Compound	Space group	Case	experiment	Functional	Atomic volume [Å3/atom]
Zn₂PN₃	Imm2	-	-	r²SCAN	10
chromium gallium carbide Cr₃GaC	Cmcm	-	-	r²SCAN	12
BeInAlSiS₆	P3₁	-	-	r²SCAN	21
La-Th-Co compound LaTh₃Co₈	P-4m2	-	-	r²SCAN	19
copper iridium oxide CuIrO₂	P6₃/mmc	-	-	r²SCAN	12
Ti-V-W compound TiV₄W₃	P-4m2	-	-	DFT-LDA	14
CoMnO₂(BO₃)	P2₁/c	-	-	r²SCAN	8
Hf₂Zr₂Mn₆InGa	P-3m1	-	-	r²SCAN	17
gallium hafnium nitride GaHfN	Cccm	-	-	r²SCAN	15
sodium lutetium bromide Na₃LuBr₆	C2/m	spin polarization neglected	-	r2SCAN+rVV10	29
Au₂ZrOSe₄	P2₁/m	-	-	r2SCAN+rVV10	22
magnesium rhodium antimonide Mg₃Rh₂Sb₄	P-3m1	-	-	r2SCAN+rVV10	22
Li-Co-Sn compound Li₂CoSn₅	C2	-	-	r²SCAN	24
lithium yttrium iron sulfide Li₂Y₂FeS₅	I4/mmm	-	-	r²SCAN	20
copper fluoride CuF₂	Pbca	-	CuF2 (P21/c): volume 11.57 Å³/atom (diffraction)	r²SCAN	11
Mn-Ni compound MnNi₃	P6₃/mmc	-	MnNi3 (Pm-3m): volume 11.60 Å³/atom (diffraction)	GGA-PBEsol	11